First-principles data

With hybrid DFT (HSE06), we obtain for NaSr2YSe4 in Cmmm a computed smallest valence-to-conduction band separation at the same k-point of 2.94 eV.
Calculations on NaBeAs in P4/nmm with hybrid DFT (HSE06) yield a computed smallest valence-to-conduction band separation at the same k-point of 2.02 eV, a mass density of 3.43 g/cm3 and an E_hull (compound itself excluded from the hull) of 16 meV atom⁻¹. In the lab, NaBeAs (Ni2In type, P63/mmc) shows a density of 3.16 g/cm³ (directly measured density).
With hybrid DFT (HSE06), we obtain for K4NbSb3O12 in R-3m a computed smallest valence-to-conduction band separation at the same k-point of 4.18 eV.
With hybrid DFT (HSE06), we obtain for Sr2CaMoO6 in R3 a computed smallest valence-to-conduction band separation at the same k-point of 4.25 eV. In the lab, Sr2CaMoO6 (P21/c) shows an optical gap of 2.7 eV (at room temperature, from the onset of optical absorption).
With hybrid DFT (HSE06), we obtain for Tl2Lu2CdTe5 in P3m1 a computed smallest valence-to-conduction band separation at the same k-point of 1.92 eV and a mass density of 7.28 g/cm3.
With DFT (r2SCAN), we obtain for YMoN3 in Pnma a computed smallest valence-to-conduction band separation at the same k-point of 1.86 eV.
Calculations on BiMgO2Cl in P4mm with r2SCAN+rVV10 yield a computed smallest valence-to-conduction band separation at the same k-point of 3.76 eV.
Calculations on Li2PtSe2 in Immm with r2SCAN+rVV10 yield a computed smallest valence-to-conduction band separation at the same k-point of 1.57 eV.